Calculated properties

C10H8BrN3O2 [P21/m], +2% biaxial strain in the (001) plane by TPSSh => calculated band gap 3.2 eV
Al2 Mo1 [I4/mmm, tetragonal] by HISS => calculated band gap 0.0 eV [observed: Al2 Mo1 (phase not stated): band gap = 0 eV (metallic, no gap)]
Cd2 Ge1 Se4 [C2, monoclinic] by HSE06 => calculated band gap 1.9 eV
Nb2Br7Cl [Cm] by r²SCAN+rVV10 => calculated band gap 1.1 eV
Al1 Mo8 Ni1 Ti2 [P-1, triclinic] by HSE06 => calculated band gap 0.0 eV
Cu1 F6 Ge1 Rb1 [P312, trigonal] by LDA => calculated band gap 0.4 eV
Cd2 Hg2 S2 Se1 Te1 [P1, triclinic] by HSE06 => calculated band gap 0.4 eV
Mo1 S2 Se2 V1 [P-6m2, hexagonal] by PBEsol => calculated band gap 0.0 eV
chalcopyrite zinc tin phosphide by PBEsol => calculated band gap 0.8 eV [observed: band gap = 1.45 eV (chalcopyrite, 300 K, direct, undoped)]
In2 Ni3 Te2 [C2/m, monoclinic] by HSE06 => calculated band gap 0.0 eV
S2 Se2 Sn7 Te3 [C2/m, monoclinic] by HSE06 => calculated band gap 0.0 eV
S4 Sc3 [Cmmm, orthorhombic] by HSE06 => calculated band gap 0.0 eV
K₃GaF₆ (potassium hexafluorogallate) [I4/m, tetragonal], at the lattice parameters of K₃AlF₆ by r²SCAN0 => calculated band gap 9.8 eV
D019 WIr₃, ε_biax = +0.8% in the (11-20) plane by r2SCAN => calculated band gap 0.0 eV
Al6 Ga2 Mn1 [P-62c, hexagonal] by HSE06 => calculated band gap 0.0 eV
C₃H₅N₉ [P-1, triclinic] by HSE06+D3 => calculated band gap 4.6 eV
ordered SrTe₀.₇₅S₀.₂₅ [Pm-3m, cubic] by PBEsol => calculated band gap 1.7 eV
Au4 Pt4 Zr1 [I4/mmm, tetragonal], +2.25% shear, axes [100] and [001] by WC => calculated band gap 0.0 eV
sulvanite-type copper tantalum sulfide by optB88-vdW => calculated band gap 1.9 eV [observed: optical gap = 2.7 eV (at an unstated temperature, by optical absorption)]
Ni2 Se1 [Cmcm, orthorhombic], +2% axial strain in the [001] direction by r²SCAN+rVV10 => calculated band gap 0.0 eV
Cr1 Mn6 Ti5 [Immm, orthorhombic], under 10 GPa pressure by r2SCAN => calculated band gap 0.0 eV
Mg1 O6 Sn5 [P4mm, tetragonal], ε_biax = -2% in the (001) plane by r²SCAN+D3(BJ) => calculated band gap 0.2 eV
Bi4 Lu5 Sb1 [I4/m, tetragonal] by PBEsol => calculated band gap 0.0 eV
Lu6Te2S [C2/m] by PBEsol => calculated band gap 0.0 eV